zirconium disulphide (ZrS₂) in #137 | PBE+D3(BJ) | formation energy -1.49 eV per atom; vs measured: ZrS2 (P-3m1): formation enthalpy = -576.9 kJ/mol, or -1.993 eV per atom (at 298 K)
InH2F in P4/mmm | DFT (r2SCAN) | formation energy -0.73 eV per atom
titanium orthosilicate (TiSiO₄) in #187, under uniaxial strain of +0.5% in the [11-20] direction | DFT (PBE) | lattice constant c 9.130 Å | density 1.851 g/cm³ | mean distance to the nearest neighbour 1.674 Å | shortest distance from O to its first shell of neighbours 1.619 Å | longest distance from O to its first shell of neighbours 1.815 Å | mean transverse strain -0.194 %
Ga2SeS, sheet, +1% uniaxial strain along a shortest lattice vector | PBE+D3(BJ) | electron effective mass 0.19 electron masses
Al₂RuFeO₆ in #146, (0001) in-plane biaxial strain of +2.25% | DFT (PBEsol) (remark: doubtful) | lattice constant a 5.043 Å | lattice constant c 13.07 Å | density 5.312 g/cm³ | mean distance to the nearest neighbour 1.912 Å | shortest distance from O to its first shell of neighbours 1.874 Å | longest distance from O to its first shell of neighbours 2.122 Å
In₃GaP₄ in #6 | PBEsol+D3(BJ) | calculated smallest direct gap 0.452 eV; vs measured: In0.75Ga0.25P (P63mc): band gap = 1.6 eV (nanostructure, 10 K, photoluminescence assigned to band-to-band emission)
Ag₁₂Sn₃Sb in #25, under uniaxial strain of -3% in the [100] direction | revTPSS | density of states within about 0.4 eV of the Fermi level 0.253 states/eV per atom
HfTaW₂Mo₂ in #44 | PET-MAD-S 1.6 (machine-learned potential) (remark: without LO-TO splitting) | highest zone-center phonon 323 cm⁻¹